Computed values

Compound & Symmetry & Case & Functional & Remark & Result & lab value \\
\hline
cubic Ba3 In2 O11 Zn5 & No. 216 & - & DFT (r2SCAN) & - & mean atomic volume 14.2 Å3/atom & volume 14.19 Å³/atom (diffraction) \\
Ta2Te3 & C2/m & - & r²SCAN+D4 & - & exfoliation energy E$_{exf}$ (dispersion term omitted) 5.2 meV/Å² & - \\
tetragonal Ge1 In2 N4 Zn1 & No. 121 & - & DFT (r2SCAN) & - & splitting between the lowest and next conduction bands at the conduction band minimum 3.00 eV; minimum energy spacing between the highest and second-highest valence bands near the band edge 0.00 eV; m$_{h}$* along the lightest direction 0.94 mₑ; hole effective mass in the heaviest direction 1.07 mₑ; abs(E$_{v}$↑ − E$_{v}$↓) 0.00 eV; vertical energy spacing from the valence band edge to the next band below 0.00 eV & - \\
cubic Al2 Ge3 Mg3 O12 & No. 230 & - & hybrid DFT (HSE06) & - & calculated smallest direct band-gap energy E$_{g}$,dir 5.59 eV & - \\
NiAs-type RhTe & - & - & r²SCAN+rVV10 & - & calculated density 9.70 g/cm³; ΔE vs. competing phases 51 meV/atom; cohesive energy E$_{c}$ 4.52 eV per atom; total density of states (TDOS) at E$_{F}$ 0.57 per eV per atom & - \\
cubic Al1 Ta3 (210) surface & No. 223 & - & DFT (r2SCAN) & - & surface energy per unit area 2.40 J/m² & - \\
wurtzite-derived Mg$_{2}$SbN$_{3}$ & - & - & hybrid DFT (HSE06) & - & smallest vertical energy difference, up to 5 eV, between the electron band and the next band near the conduction band edge in HSE06 2.45 eV & - \\
monoclinic Hf2 S3 Se3 & No. 6 & - & G0W0@r²SCAN (with r²SCAN's spin-orbit coupling added) & - & smallest direct bandgap in single-shot GW (G₀W₀) with spin–orbit effects 1.71 eV; calculated G0W0+SOC direct–fundamental gap difference 0.35 eV & - \\
Pr3Ni6Si2 & Im-3m & (110) surface, no spin & DFT (r2SCAN) & - & surface energy per unit area 1.29 J/m² & - \\
cubic Ga1 Rh2 Ta1 & No. 225 & - & DFT (r2SCAN) & the magnetic order is undecided & maximum local moment m$_{max}$ 0.24 Bohr magnetons; μ$_{0M}$ 0.12 T; absolute spin polarisation at the Fermi level 10 %; FM stabilisation energy against the most favourable competing order 2 meV per magnetic atom & - \\
monoclinic Ag2 O3 Te1 & No. 14 & - & r²SCAN+rVV10 & - & calculated density 7.37 g/cm³; ΔE vs. competing phases 41 meV/atom; cohesive energy E$_{c}$ 3.57 eV per atom & - \\
TlAgS & Pnma & - & hybrid DFT (HSE06) & - & E$_{form}$ -0.26 eV per atom & formation enthalpy -72.91 kJ/mol (298 K, EMF) \\